Computed values

Crystal; Symmetry; System; Functional; Remark; Result; experiment
cubic Ir3Mo(111) surface; Pm-3m; d_slab = 4.4 Å; DFT (PBE); -; density of states within about 0.2 eV of the Fermi level 0.991 states/eV per atom; -
orthorhombic Sn3MgO4; Amm2; -; HSE06@PBE; -; computed band gap 1.46 eV; -
hcp Ru(10-10) surface; P6_3/mmc; d_slab = 7.1 Å; DFT (PBE); -; density of states within about 0.2 eV of the Fermi level 1.443 states/eV per atom; -
NaYAgIn; -; (110) film, about 8 Å thick; DFT (PBE); -; work function 3.37 eV; -
trigonal Al2CaSi2; P-3m1; -; PBEsol+D3; -; density of states within about 0.2 eV of the Fermi level 0.148 states/eV per atom; -
tetragonal PbMgO2(100) surface; P4/nmm; d_slab = 6.4 Å; PBEsol+D3(BJ); doubtful: it includes the strain energy of another functional's geometry; surface energy 1.24 J/m2; -
BiSb3S3Te3; -; Mg substituting for Sb (site 2 of 3) in a sheet, 1 in 6; DFT (r2SCAN); -; substitution energy -1.64 eV; -
Al2ZnO4 spinel; Fd-3m; Ge atom occupying an Al lattice site (Ge(Al)), site fraction 1/8; PET-MAD-S 1.6 (machine-learned potential); -; substitution energy 5.59 eV; -
trigonal ordered CdSe0.5Te0.5; P3m1; -; DFT (PBEsol); -; "lattice constant a 4.452 Å; lattice constant c 7.283 Å; density 5.729 g/cm³; mean distance to the nearest neighbour 2.684 Å; mean distance from Se to its 4 nearest neighbours 2.672 Å"; -
orthorhombic V2MgO6; Amm2; -; DFT (r2SCAN); doubtful; hole mass (harmonic mean over directions) 2.633 m_e; -
Pb5S4Te; R-3m; -; DFT (PBE); -; lowest optical phonon at the zone centre (negative if imaginary) 19.80 cm⁻¹; -
monoclinic NiPt2CoFe4; Cm; Ag atom occupying a Pt lattice site (Ag(Pt)) (next to 8 Fe, 2 Ni and 2 Pt), x_Ag = 12.5%; DFT (PBEsol); -; "lattice constant a 8.117 Å; lattice constant b 3.691 Å; lattice constant c 7.279 Å; mean distance from the doped site to its 12 nearest neighbours 2.639 Å; change in volume per atom 0.188 %"; -
Hf3S5Se; Cm; sheet, 2 layers; GLLB-SC; -; hole mass (harmonic mean over directions) 0.278 m_e; -
orthorhombic MgSiN2; Pna21; -; PBE+D3(BJ); -; volume 10.7 Å³/atom; -
MnBi2Te4; R-3m; -; hybrid DFT (HSE06); -; largest spin moment on one atom 4.447 μB; ordered moment = 4.04 μB (for Mn, 10 K, neutron powder diffraction)
GeAlAsSe; P4/mmm; -; DFT (PBE); -; density of states within about 0.2 eV of the Fermi level 0.245 states/eV per atom; -
trigonal ordered In0.5Ga0.5N; P3m1; -; DFT (LDA); -; energy of formation -0.42 eV/atom; -
trigonal Ga3InSeS3; P3m1; -; PBE+D3(BJ); -; volume 23.5 Å³/atom; -
hexagonal BAs; P6_3/mmc; two-dimensional structure, 3 layers thick; HSE03; -; ionization energy 5.17 eV; -
hexagonal CdTe(10-10) surface; P6_3mc; d_slab = 3.9 Å; HSE06@PBE; -; ionization energy 5.68 eV; CdTe (phase not stated): ionisation energy = 5.78 eV (p-type, quoted as hole affinity)
monoclinic ordered Sn0.2Si0.1Ge0.7; Cm; -; DFT (r2SCAN); -; density of states within about 0.4 eV of the Fermi level 0.029 states/eV per atom; -
tetragonal Ru3Ta2Ti; P4/mmm; -; PET-OMat-S (machine-learned potential); -; energy of formation -0.45 eV/atom; -
Mo2N; R-3m; (10-11) surface, 9.8 Å film; DFT (LDA); -; "mean distance to the nearest neighbour 2.073 Å; distance between the film's outermost nuclei 8.025 Å; shortest distance between two atoms 2.022 Å"; -
diamond-cubic Ge(001) surface; Fd-3m; 15.6 Å film with H-terminated surfaces; DFT (PBEsol); -; "distance between the film's outermost nuclei other than H 14.11 Å; shortest distance between two atoms other than H 2.442 Å"; -
monoclinic LiCs2SbI5Br; Pm; -; DFT (PBE); doubtful: the cell and its end members may not have kept one structure; energy of mixing from Cs2LiSbBr6 and Cs2LiSbI6 in the Amm2 structure 2.804 meV/atom; -
orthorhombic ordered Mg0.2Zn0.8O; Imm2; -; DFT (PBEsol); doubtful; static permittivity 9.1; -
orthorhombic TiZrN; Pmn2_1; neutral missing Ti atom (v(Ti)), 24-atom simulation cell, with respect to the elemental phases; PET-OMat-S (machine-learned potential); -; defect formation energy 3.47 eV; -
hexagonal Gd2O3; P-3m1; -; PET-OMat-S (machine-learned potential); -; volume 14.5 Å³/atom; Gd2O3 (Ia-3): volume = 15.80 Å³/atom (293 K, diffraction)
rhombohedral Zn2Hg2Se2TeS(11-20) surface; R3m; d_slab = 8.6 Å; DFT (PBE); -; ionization energy 5.51 eV; -
rhombohedral B2NP(11-20) surface; R3m; d_slab = 8.7 Å; DFT (PBEsol); -; electron affinity 4.68 eV; -
Hf5Zr2N7; R-3m; -; DFT (PBEsol); -; energy of formation -1.98 eV/atom; -
TiNi2Al3; P-3m1; -; DFT (PBEsol); -; density of states within about 0.2 eV of the Fermi level 0.827 states/eV per atom; -